Simulation summary

Task: estimate the DD-RSH-CAM result for WY₆O₁₂ in #148 (under 4 GPa pressure).
Answer: optical absorption threshold at 10 per micron 6.004 eV, R at 589 nm 10.56 %, index of refraction at 589 nm 1.963, extinction coefficient at 589 nm 0.000, index of refraction at 193 nm 2.633 and extinction coefficient at 193 nm 0.695

Task: estimate the DFT-r2SCAN result for SnHf₃Cd₄O₁₂ in #2 (+3% strain applied along the [001] axis).
Answer: optical absorption threshold at 10 per micron 4.114 eV, R at 589 nm 13.77 %, index of refraction at 589 nm 2.180, extinction coefficient at 589 nm 0.000, index of refraction at 193 nm 2.541 and extinction coefficient at 193 nm 1.097

Q: What does OFR2 give for zinc-blende SnTe?
A: The optical absorption threshold at 10 per micron is 0.928 eV, the R at 589 nm is 30.70 %, the index of refraction at 589 nm is 3.140, the extinction coefficient at 589 nm is 0.993, the index of refraction at 193 nm is 1.038 and the extinction coefficient at 193 nm is 1.631.
Experimentally, SnTe (Fm-3m) has a refractive index of 6.5.

Task: estimate the DFT-PBEsol result for Sr3ZnO4 in Amm2 (on the lattice of Ba3ZnO4).
Answer: optical absorption threshold at 10 per micron 2.753 eV, R at 589 nm 13.71 %, index of refraction at 589 nm 2.156, extinction coefficient at 589 nm 0.182, index of refraction at 193 nm 1.683 and extinction coefficient at 193 nm 0.899

Task: estimate the DFT-HSE06 result for HfAu₂SSe₂ in #12.
Answer: optical absorption threshold at 10 per micron 2.116 eV, R at 589 nm 33.51 %, index of refraction at 589 nm 3.691, extinction coefficient at 589 nm 0.450, index of refraction at 193 nm 2.093 and extinction coefficient at 193 nm 1.673

Task: estimate the MGGAC result for SnCdAg₂Te₄ in #121.
Answer: optical absorption threshold at 10 per micron 1.716 eV, R at 589 nm 24.17 %, index of refraction at 589 nm 2.770, extinction coefficient at 589 nm 0.631, index of refraction at 193 nm 1.712 and extinction coefficient at 193 nm 2.012

Q: What does mBJ give for CdCa₃O₄ in #47?
A: The optical absorption threshold at 10 per micron is 5.380 eV, the R at 589 nm is 8.685 %, the index of refraction at 589 nm is 1.836, the extinction coefficient at 589 nm is 0.000, the index of refraction at 193 nm is 2.270 and the extinction coefficient at 193 nm is 0.469.

Task: estimate the DFT-HSE06 result for CaWO4 in I41/a (+4.5% shear strain between [110] and [001]).
Answer: optical absorption threshold at 10 per micron 5.988 eV, R at 589 nm 11.29 %, index of refraction at 589 nm 2.012, extinction coefficient at 589 nm 0.000, index of refraction at 193 nm 2.942 and extinction coefficient at 193 nm 1.028
In experiments on unstrained CaWO4 (scheelite, I41/a), the refractive index is 1.92 (at 589 nm, mean index).

Q: What does DFT-PBEsol give for Ca3Ga3Sn2VO14 in P321?
A: The optical absorption threshold at 10 per micron is 2.362 eV, the R at 589 nm is 20.84 %, the index of refraction at 589 nm is 2.662, the index of refraction at 193 nm is 1.930 and the extinction coefficient at 193 nm is 0.868.

Task: estimate the HSE06+D3(BJ) result for SeOCl2 in P21/m (at 1 GPa).
Answer: optical absorption threshold at 10 per micron 4.427 eV, R at 589 nm 12.49 %, index of refraction at 589 nm 2.093, extinction coefficient at 589 nm 0.000, index of refraction at 193 nm 1.497 and extinction coefficient at 193 nm 1.173

Q: What does DFT-HSE06 give for Al₄CaBaO₈ in #6 (biaxially strained by -1.5% in the (100) plane)?
A: The optical absorption threshold at 10 per micron is 7.088 eV, the R at 589 nm is 7.310 %, the index of refraction at 589 nm is 1.741, the extinction coefficient at 589 nm is 0.000, the index of refraction at 193 nm is 2.000 and the extinction coefficient at 193 nm is 0.027.

Q: What does DFT-HSE06 give for tetragonal NbYO₄ in #88 (biaxially strained by -2% in the (001) plane)?
A: The optical absorption threshold at 10 per micron is 5.955 eV, the R at 589 nm is 12.81 %, the index of refraction at 589 nm is 2.115, the extinction coefficient at 589 nm is 0.000, the index of refraction at 193 nm is 3.016 and the extinction coefficient at 193 nm is 0.710.

Q: What does M08-HX give for AuCl3 in P21/c?
A: The optical absorption threshold at 10 per micron is 5.467 eV, the R at 589 nm is 10.19 %, the index of refraction at 589 nm is 1.938, the extinction coefficient at 589 nm is 0.000, the index of refraction at 193 nm is 1.670 and the extinction coefficient at 193 nm is 0.980.

Q: What does r2SCAN0 give for Al₂SiO₅ in #58 (under 16 GPa pressure)?
A: The optical absorption threshold at 10 per micron is 10.16 eV, the R at 589 nm is 4.687 %, the index of refraction at 589 nm is 1.553, the extinction coefficient at 589 nm is 0.000, the index of refraction at 193 nm is 1.629 and the extinction coefficient at 193 nm is 0.000.
Experimentally, Al2SiO5 (andalusite, Pnnm) at ambient pressure has a refractive index of 1.639 (at 589 nm, mean of principal indices).

Q: What does DFT-PBEsol give for InPd₂Zr₂P in #122 (biaxially strained by +1.5% in the (100) plane)?
A: The optical absorption threshold at 10 per micron is 1.190 eV, the R at 589 nm is 52.34 %, the index of refraction at 589 nm is 4.730, the extinction coefficient at 589 nm is 2.620, the index of refraction at 193 nm is 1.836 and the extinction coefficient at 193 nm is 2.668.

Q: What does B1WC give for Be2Zn2STe3 in Pmm2 (at 1.5 GPa)?
A: The optical absorption threshold at 10 per micron is 3.686 eV, the R at 589 nm is 21.86 %, the index of refraction at 589 nm is 2.756, the extinction coefficient at 589 nm is 0.000, the index of refraction at 193 nm is 2.228 and the extinction coefficient at 193 nm is 2.783.

Task: estimate the DFT-r2SCAN result for Li₂MgSiSe₄ in #121.
Answer: optical absorption threshold at 10 per micron 3.765 eV, R at 589 nm 16.07 %, index of refraction at 589 nm 2.338, extinction coefficient at 589 nm 0.000, index of refraction at 193 nm 2.607 and extinction coefficient at 193 nm 1.178

Q: What does DFT-HSE06 give for BaSiF₆ in #148 (at the lattice parameters of SrSiF₆) (remark: doubtful: it relaxed to a cell whose proportions differ from the given one's by over 8%)?
A: The optical absorption threshold at 10 per micron is 10.75 eV, the R at 589 nm is 2.291 %, the index of refraction at 589 nm is 1.357, the extinction coefficient at 589 nm is 0.000, the index of refraction at 193 nm is 1.404 and the extinction coefficient at 193 nm is 0.000.

Q: What does DFT-r2SCAN give for InAl₃P₄S₁₂Se₄ in #1 (at the lattice parameters of Al₃GaP₄S₁₂Se₄)?
A: The optical absorption threshold at 10 per micron is 3.429 eV, the R at 589 nm is 19.43 %, the index of refraction at 589 nm is 2.576, the extinction coefficient at 589 nm is 0.000, the index of refraction at 193 nm is 2.281 and the extinction coefficient at 193 nm is 1.506.

Task: estimate the HSE06+D3 result for Sn2O3H2 in R-3.
Answer: optical absorption threshold at 10 per micron 4.955 eV, R at 589 nm 8.149 %, index of refraction at 589 nm 1.799, extinction coefficient at 589 nm 0.000, index of refraction at 193 nm 2.068 and extinction coefficient at 193 nm 0.654

Task: estimate the rev-vdW-DF2 result for BiSeBr in #156.
Answer: optical absorption threshold at 10 per micron 2.115 eV, R at 589 nm 37.77 %, index of refraction at 589 nm 4.135, extinction coefficient at 589 nm 0.458, index of refraction at 193 nm 0.632 and extinction coefficient at 193 nm 1.333

Task: estimate the DFT-HSE06 result for tetragonal SnSrO₃ in #140 (-1.2% strain applied along the [110] axis).
Answer: optical absorption threshold at 10 per micron 5.293 eV, R at 589 nm 9.448 %, index of refraction at 589 nm 1.888, extinction coefficient at 589 nm 0.000, index of refraction at 193 nm 2.091 and extinction coefficient at 193 nm 0.236

Task: estimate the DFT-HSE06 result for K2RuH6 in P-3m1.
Answer: optical absorption threshold at 10 per micron 2.715 eV, R at 589 nm 17.18 %, index of refraction at 589 nm 2.416, extinction coefficient at 589 nm 0.006, index of refraction at 193 nm 2.547 and extinction coefficient at 193 nm 0.775

Task: estimate the DFT-r2SCAN result for TiPbAs₂O₈ in #12.
Answer: optical absorption threshold at 10 per micron 3.372 eV, R at 589 nm 13.74 %, index of refraction at 589 nm 2.178, extinction coefficient at 589 nm 0.000, index of refraction at 193 nm 2.158 and extinction coefficient at 193 nm 1.238

Q: What does DFT-r2SCAN give for Cs2CdSbH in P21/m?
A: The optical absorption threshold at 10 per micron is 1.942 eV, the R at 589 nm is 30.32 %, the index of refraction at 589 nm is 3.232, the extinction coefficient at 589 nm is 0.803, the index of refraction at 193 nm is 1.074 and the extinction coefficient at 193 nm is 1.332.

Q: What does DFT (LDA) give for N in #205?
A: The optical absorption threshold at 10 per micron is 7.983 eV, the R at 589 nm is 4.073 %, the index of refraction at 589 nm is 1.506, the extinction coefficient at 589 nm is 0.000, the index of refraction at 193 nm is 1.704 and the extinction coefficient at 193 nm is 0.000.
In experiments on N2 (Pa-3), the refractive index is 1.22 (film, at 632.8 nm, 20 K).

Task: estimate the DFT-HSE06 result for Al4B2N2As3P in P1 (at 15 GPa).
Answer: optical absorption threshold at 10 per micron 3.254 eV, R at 589 nm 25.00 %, index of refraction at 589 nm 2.999, extinction coefficient at 589 nm 0.056, index of refraction at 193 nm 3.147 and extinction coefficient at 193 nm 2.293

Task: estimate the DFT-PBEsol result for tetragonal GaAgS₂ (biaxially strained by +3.6% in the (100) plane).
Answer: optical absorption threshold at 10 per micron 2.289 eV, R at 589 nm 27.47 %, index of refraction at 589 nm 3.162, extinction coefficient at 589 nm 0.343, index of refraction at 193 nm 2.323 and extinction coefficient at 193 nm 1.932
Experimentally, unstrained GaAgS2 (chalcopyrite, I-42d) has a refractive index of 2.4 (mid-infrared).

Task: estimate the DFT-HSE06 result for VCoNiSi3 in R3m.
Answer: optical absorption threshold at 10 per micron 1.551 eV, R at 589 nm 52.83 %, index of refraction at 589 nm 4.765, extinction coefficient at 589 nm 2.678, index of refraction at 193 nm 1.998 and extinction coefficient at 193 nm 2.632

Q: What does GW (G₀W₀@PBE) give for matlockite-type BiOBr (biaxially strained by -1.5% in the (001) plane)?
A: The optical absorption threshold at 10 per micron is 4.862 eV, the R at 589 nm is 17.35 %, the index of refraction at 589 nm is 2.428, the extinction coefficient at 589 nm is 0.000, the index of refraction at 193 nm is 3.149 and the extinction coefficient at 193 nm is 2.116.
Experiment gives BiOBr (layered BiOBr, P4/nmm) a refractive index of 2.2 (nanostructure, at 1550 nm, in the basal plane, spectral ellipsometry).

Q: What does RS-DDH give for NiKO₆I in #149?
A: The optical absorption threshold at 10 per micron is 3.719 eV, the R at 589 nm is 13.01 %, the index of refraction at 589 nm is 2.128, the extinction coefficient at 589 nm is 0.000, the index of refraction at 193 nm is 1.774 and the extinction coefficient at 193 nm is 0.884.

Q: What does DFT-r2SCAN give for scheelite-type ZrSiO₄ (under 16 GPa pressure)?
A: The optical absorption threshold at 10 per micron is 5.188 eV, the R at 589 nm is 12.02 %, the index of refraction at 589 nm is 2.061, the extinction coefficient at 589 nm is 0.000, the index of refraction at 193 nm is 2.618 and the extinction coefficient at 193 nm is 0.206.
In the lab, ZrSiO4 (zircon, I41/amd) at ambient pressure shows a refractive index of 1.94 (orientation-averaged, visible, relative to air).